AM05 gives orthorhombic La$_{3}$SnSb$_{2}$ (No. 71) (remark: without LO-TO splitting) a highest-frequency Γ mode without LO–TO splitting of 145 1/cm.

HSE06 predicts that the (11-20) facet of hexagonal SrAs (No. 187) (slab thickness = 9.6 Å) has a calculated smallest direct gap of 0.305 eV.

PBEsol predicts that Sb substituting for Sn in Si4Ge3Sn (C2) (1 in 6) has a calculated HOMO-LUMO gap of 0.000 eV.

mBEEF predicts that a neutral Zr-on-Pd antisite (ZrPd) in cubic LiZrPdIn (No. 216) (cell size N$_{atoms}$ = 32) (remark: doubtful: the moment doesn't fit the electron count, so bands are partly filled on this k-mesh) has a M$_{tot}$ per cell of 3.489 μ_B and a largest single-site spin moment (m$_{max}$) of 0.851 μ_B.

r2SCAN gives a neutral Ru vacancy in Hf2RuRh (Fm-3m) (32-atom cell) an average outward breathing displacement of the defect's nearest neighbours of -0.032 Å and a displacement d$_{max}$ of the most displaced host atom of 0.032 Å.

r2SCAN+SOC predicts that a neutral interstitial H atom ($\mathrm{H_{i}}$) in tetragonal MgIn$_{4}$Ga$_{4}$ (No. 139) (cell size N$_{atoms}$ = 27) has a density of states within about 0.4 eV of the Fermi energy of 0.375 states/eV per atom.

r2SCAN gives monoclinic RhNiCu$_{2}$Al$_{4}$ (No. 5) a density of states within about 0.4 eV of the Fermi energy of 0.303 states/eV per atom.

HSEsol gives Heusler Co2MnGa (Fm-3m) a calculated electronic band gap of 0.00 eV. As measured, it has a band gap of 0 eV (L2_1 full Heusler, metallic, no gap).

PBEsol gives a neutral Ga vacancy in Zr3GaO (Cmcm) (30-atom cell) a density of states within about 0.4 eV of the Fermi energy of 0.642 states/eV per atom.

PBEsol gives a Cu atom occupying an Ag lattice site (CuAg) in tetragonal Ti$_{8}$Co$_{3}$Ag (No. 123) (1 out of 4) (remark: doubtful) a M$_{tot}$ per cell of 2.966 μ_B.

r2SCAN gives trigonal Ba$_{6}$As$_{4}$BiSb (No. 157) a K$_{0}$ of 33 GPa.

optB88-vdW gives IrIn2 (Fm-3m) a calculated electronic band gap of 0.00 eV.

PET-MAD-S 1.6 (machine-learned potential) predicts that the neutral Mo vacancy (VMo) (site 3 of 5) in orthorhombic Mo$_{12}$PtSi$_{3}$ (No. 47) (vs. pure elements, 32 atoms/cell) has a defect formation enthalpy ΔH$_{f}$ of 2.48 eV.

PBEsol gives the (100) facet of tetragonal NaAlSi (No. 129) (slab thickness = 12.3 Å) a surface energy per unit area of 0.68 J/m^2.

BEEF-vdW gives the (100) facet of tetragonal LaZnPO (No. 129) (slab thickness = 12.0 Å) (remark: doubtful: it includes the strain energy of another functional's geometry) a surface energy per unit area of 0.91 J/m^2.

PET-MAD-S 1.6 (machine-learned potential) gives monoclinic Sc$_{6}$As$_{2}$PSb$_{2}$Bi (No. 12) a cell volume per atom of 22.8 Å³/atom.

rVV10 gives a two-dimensional crystal of triclinic AgBSe$_{2}$ (No. 2) (thickness 1 layer) an energy of cleavage of 0.27 J/m^2.

PBEsol gives the (110) facet of tetragonal Hf$_{3}$Mn$_{2}$Ir (No. 123) (slab thickness = 8.9 Å) a vacuum work function of 4.34 eV.

v2-sregTM gives the (100) facet of monoclinic Ta$_{9}$Nb$_{2}$ (No. 12) (slab thickness = 7.7 Å) a vacuum work function of 4.00 eV.

WC gives a neutral Sc-on-Bi antisite (ScBi) in tetragonal Sc$_{2}$Ti$_{2}$BiSb (No. 107) (vs. pure elements, 30 atoms/cell) (remark: doubtful: it includes the strain energy of another functional's geometry) a defect formation enthalpy ΔH$_{f}$ of 2.83 eV.

PET-OMat-S+D3(BJ) (machine-learned potential) gives the (010) surface of In4GaP4Sb (Imm2) (8.4 Å film) a surface energy per unit area of 0.71 J/m^2.

vdW-DF2 gives a neutral Ga-on-Zn antisite (GaZn) in rhombohedral Sc$_{4}$RhZnGa$_{2}$ (No. 166) (cell size N$_{atoms}$ = 32) a density of states within about 0.4 eV of the Fermi energy of 0.619 states/eV per atom.

LDA predicts that a N atom occupying an O lattice site (NO) in tetragonal CsCoC$_{4}$O$_{4}$ (No. 82) (1 out of 16) has a M$_{tot}$ per cell of 1 μ_B and a largest single-site spin moment (m$_{max}$) of 0.773 μ_B.

optB86b-vdW predicts that a neutral interstitial H atom ($\mathrm{H_{i}}$) in tetragonal LuScCu$_{2}$O$_{2}$Se$_{2}$ (No. 99) (vs. pure elements, 32 atoms/cell) (remark: doubtful: it includes the strain energy of another functional's geometry) has a defect formation enthalpy ΔH$_{f}$ of 1.47 eV.

r2SCAN+rVV10 predicts that hexagonal Zr$_{6}$FeAs$_{2}$ (No. 189) has a cell volume per atom of 19.2 Å³/atom.

r2SCAN predicts that a neutral Ag-on-Ni antisite (AgNi) (site 3 of 4) in monoclinic Ni$_{4}$AuAgIn$_{6}$ (No. 10) (cell size N$_{atoms}$ = 36) has a density of states within about 0.4 eV of the Fermi energy of 0.419 states/eV per atom.

mBEEF predicts that a Pb atom occupying a Ga lattice site (PbGa) in orthorhombic La$_{5}$Ru$_{2}$Ga (No. 69) (1 out of 4) has a density of states within about 0.4 eV of the Fermi energy of 0.852 states/eV per atom.

HSE06 gives a Cl atom occupying a Se lattice site (ClSe) in orthorhombic ordered Mg$_{0.25}$Cd$_{0.75}$Se$_{0.25}$Te$_{0.75}$ (No. 38) (1 out of 4) a calculated largest energy gap near the Fermi level of 1.402 eV and a calculated HOMO-LUMO gap of 0.000 eV.

r2SCAN gives a Pt atom occupying an Ir lattice site (PtIr) in tetragonal CoIrSi$_{4}$ (No. 123) (1 out of 4) a density of states within about 0.4 eV of the Fermi energy of 0.270 states/eV per atom.

r2SCAN gives a neutral Ru vacancy in Cr2Ru (Fd-3m) (24-atom cell, Cr-rich) a defect formation enthalpy ΔH$_{f}$ of 4.53 eV.

optB88-vdW gives the (001) facet of tetragonal Au$_{6}$CuIn$_{2}$ (No. 136) (slab thickness = 6.0 Å) a vacuum work function of 4.92 eV.

MVS gives trigonal ordered Ga$_{0.5}$Al$_{0.5}$Se$_{0.5}$S$_{0.5}$ (No. 164) a calculated largest energy gap near the Fermi level of 1.782 eV and a calculated HOMO-LUMO gap of 1.782 eV.